First-principles data

MgHgZn2TeSe3 [Cm], -3% biaxial strain in the (001) plane / r2SCAN meta-GGA / volume 26.0 Å³/atom
BaYLiSe₃ [Cmcm] / DFT (PBEsol) / volume 25.6 Å³/atom
V₂CrRuN₄ [P3m1], -1.2% uniaxial strain along [1-100] / PET-OMAD-S (machine-learned potential) / volume 8.5 Å³/atom
C₁₈H₈N₄O₂ [C2/m] / rVV10 / volume 9.6 Å³/atom; vs experiment: volume 10.04 Å³/atom (296 K, diffraction)